Calculated properties

compound	space group	system	theory	result	measured
Sc$_2$InCl$_5$F$_2$	C2/m, #12	-	r2SCAN+rVV10	formation energy -2.7 eV per atom	-
Li2CdSnS4	Pmn21	-	HSEsol	calculated least direct gap 3.05 eV; calculated band gap with spin-orbit coupling 3.03 eV; density 3.49 g/cm³; energy above competing phases -11 meV/atom	optical gap 3.26 eV (diffuse-reflectance spectroscopy), band gap 3.26 eV (powder, diffuse reflectance)
Mg2Au5	C2/m	-	r2SCAN meta-GGA	density 14.15 g/cm³; energy above competing phases 1 meV/atom; cohesive energy 3.37 eV/atom; states at Fermi level 0.24 per eV per atom	-
KCdP	P6$_3$/mmc, #194	element: K	r2SCAN, harmonic	root-mean-square displacement of K along one axis at 298 K by r2SCAN 0.144 Å	-
Cs$_3$Bi	Pm-3m, #221	-	r2SCAN meta-GGA	formation energy -0.3 eV per atom	-
SrAcS2F	P4/nmm	-	HSE06 hybrid DFT	calculated least direct gap 2.94 eV	-
HfNiGe	Pnma, #62	-	DFT (PBE)	bulk modulus 159 GPa	-
Cs$_2$TiBr$_6$	Fm-3m, #225	-	r2SCAN+rVV10	density 4.40 g/cm³; energy above competing phases -82 meV/atom; cohesive energy 3.47 eV/atom	-
Zr$_2$CO$_2$	R-3m, #166	-	HSE06 hybrid DFT	calculated least direct gap 2.71 eV	-
NiTiO$_3$	P1, #1	-	r2SCAN+U	magnetic moment 0.1 μB per atom	NiTiO3 (R-3): saturation moment per atom 0.446 μB (in a saturating field, 1.5 K, pulsed-field magnetisation)
YMn2Ge2	No. 139	-	r2SCAN+rVV10	largest atomic moment 3.48 μB; magnetisation 0.00 T; size of the spin polarisation at Fermi level 0.0 %; lead of parallel spins over the best other order -51 meV per magnetic atom	ordered moment 2.23 μB (for Mn, 2 K, neutron powder diffraction)
Lu2HfRe5Al	R-3m	-	r2SCAN meta-GGA	formation energy -0.4 eV per atom	-